- MgZn₃S₄ in Cm, (0 1 0) facet, 9.6 Å thick film: hybrid DFT (HSE06) computed energy band gap 3.9 eV; vs lab value: Zn0.75Mg0.25S (alloy, P63mc): band gap 3.95 eV (film, 300 K, optical transmission)
- Cs₂PtP₂ in C2/c, arsenic-for-phosphorus substitution (As_P), site fraction 1/12: DFT (r2SCAN) (remark: doubtful: it includes the strain energy of another functional's geometry) substitutional energy 0.1 eV
- CsMnInCl6 in P312, (11-20) surface, 13.1 Å film: hybrid DFT (HSE06) largest on-site spin moment 4.625 μ_B
- Sc₂HfGe₂ in P4/mbm, (1 0 0) facet, 7.1 Å thick film: AM05 (remark: doubtful: it includes the strain energy of another functional's geometry) specific surface energy 2.1 J/m^2
- CaAu₂Al in Pnma: DFT (LDA) DOS within ~0.4 eV of E_F 0.349 states/eV per atom
- PdIrTe₃ in Cmc2₁, (0 1 0) facet, 10.4 Å thick film: DFT (r2SCAN) work function φ 5.0 eV
- BaMg₂Ge₂, (100) slab, t ≈ 9 Å, outermost Mg atoms replaced with Cd: HSE12 (remark: doubtful: this k-mesh is coarse for a metal) work function φ 3.2 eV
- Ca₂CoC₂N₂ in C2/c: DFT (r2SCAN) lattice parameter along the a axis 10.95 Å, length of lattice vector b 7.292 Å, cell length c 4.904 Å
- Pd₄Au₃Al in I4/mmm, neutral gold vacancy (V_Au) (next to 4 Al and 8 Pd), 32-atom host supercell: HISS DOS within ~0.4 eV of E_F 0.199 states/eV per atom
- TiZr8 in P6/mmm: DFT-PBEsol formation energy 0.0 eV/atom
- Mo₂V₂S₇Se in P1, tungsten-for-molybdenum substitution (W_Mo) (next to 5 S and 1 Se), site fraction 1/4: DFT (r2SCAN) DOS within ~0.4 eV of E_F 0.506 states/eV per atom
- AuInSn in P6₃mc, lithium-for-gold substitution (Li_Au), site fraction 1/8: DFT-PBEsol substitutional energy -0.1 eV
- rock-salt SnSe, arsenic-for-selenium substitution (As_Se), site fraction 1/16: DFT-PBEsol (remark: doubtful) substitutional energy 0.8 eV
- β-InSe in P63/mmc, sheet, 1 layer: DFT (LDA) EA 4.5 eV; vs lab value: InSe (layered, R3m): electron affinity 4.45 eV (few layers)
- Ga₃NP₂ in Imm2, (0 1 0) facet, 16.4 Å thick film: PET-OMAD-S (machine-learned potential) specific surface energy 0.9 J/m^2
- Au₆Ag₅In in Immm: DFT (r2SCAN) DOS within ~0.4 eV of E_F 0.269 states/eV per atom
- HfZrAs2S2 in Imm2: DFT-PBEsol formation energy -1.3 eV/atom
- Rb₂TiCl₄Br₂ in I4/mmm, (1 0 0) facet, 10.7 Å thick film: DFT (r2SCAN) specific surface energy 0.1 J/m^2
- Pt2In3 in P-3m1, Be substituting for In (11-fold site), 1 in 18: rMS-RPBEl DOS within ~0.4 eV of E_F 0.243 states/eV per atom
- perovskite SrHfS₃ in Pnma, (1 0 0) facet, 10.6 Å thick film: DFT (r2SCAN) computed energy band gap 1.9 eV
- BaIrGa₂ in R3̄m: DFT-PBEsol softest optical mode frequency at q = 0 (negative if unstable) 62.25 1/cm
- AgSn₄Sb₅ in I4/mmm: HSE12s computed energy band gap 0.0 eV
- In₃AsS₃ in Cm, (0 1 0) facet, 6.1 Å thick film: DFT (r2SCAN) E_vac − E_VBM 5.7 eV
- LaRhP in I4₁md, (1 1 0) facet, 7.2 Å thick film: DFT (r2SCAN) average nearest-neighbor distance 2.536 Å, slab thickness between the outermost nuclei 5.723 Å, minimum nearest-neighbour distance 2.274 Å